Simulation summary

r2SCAN gives Mo5Nb7In4O24 (Pm) a magnetic moment per atom of 0.0 μB/atom.
r2SCAN+rVV10 gives an ordered In0.5Ga0.25Al0.25Te(310) slab (I-42m) a γ_surf of 0.3 J m⁻².
r2SCAN+rVV10 gives NaNbS6 (Cc) a theoretical density of 2.99 g cm⁻³, an energy relative to competing phases of 100 meV atom⁻¹ and an energy of cohesion of 3.98 eV per atom.
HSE06 predicts that tin(II) phosphite (Cmce) has a calculated bandgap of 4.3 eV.
r2SCAN predicts that copper(I) iodide (P-3m1) has a shear modulus G of 8.3 GPa and a Young's modulus of 21.4 GPa.
r2SCAN+U+rVV10 gives Ni2MgF6 (P-31m) (remark: the magnetic order is undecided) a largest atomic magnetic moment of 1.75 Bohr magnetons, a net magnetization of 0.00 T and an energy of the lowest non-ferromagnetic order relative to the ferromagnetic state of 0.0 meV per magnetic atom.
r2SCAN predicts that Ga16Ir15 (Cmmm) has a theoretical density of 15.19 g cm⁻³, an energy relative to competing phases of -2 meV atom⁻¹, an energy of cohesion of 5.36 eV per atom and a total DOS at the Fermi energy of 0.20 per eV per atom.
r2SCAN gives a Mg2PI(011) slab (Pna2_1) a γ_surf of 0.4 J m⁻².
r2SCAN+rVV10 gives AlMg2CuTe4 (I-42m) a B0 of 47 GPa.
HSE06 predicts that lanthanum orthotellurate (P2_1) has a calculated Eg (direct) of 4.86 eV and a calculated energy gap including spin-orbit interaction of 4.84 eV. Experiment gives La2TeO6 (P212121) an optical gap of 4.3 eV (roughly, at an unstated temperature, from a diffuse-reflectance Tauc plot, on a powder) and a band gap of 4.3 eV (powder, diffuse reflectance).
r2SCAN predicts that TiMnAl (Imma) has a theoretical density of 4.68 g cm⁻³, an energy relative to competing phases of 41 meV atom⁻¹, an energy of cohesion of 4.15 eV per atom and a total DOS at the Fermi energy of 0.76 per eV per atom.
r2SCAN predicts that Al31MnO47F (P1) (remark: the magnetic order is undecided) has a magnetic moment per atom of 0.1 μB/atom.
r2SCAN gives BeVTi47Ge47 (Pm) a calculated bandgap of 0.0 eV.
r2SCAN gives Sc9Mg3B12F2 (P31m) a shear modulus G of 71 GPa and a Young's modulus of 177 GPa.
the study of adsorption in HSE06 (starting from r2SCAN's structures) predicts that a HfBe2Ba2O6(0001) slab (R-3m) has a hybrid-DFT (HSE06) adsorption energy for *F of 1.25 eV.
optB86b-vdW predicts that Nb2AlLiSe4Cl3 (R3) (anion: Cl) has a ΔE_rxn for hydrolytic decomposition yielding HCl of -1.59 eV per H₂O.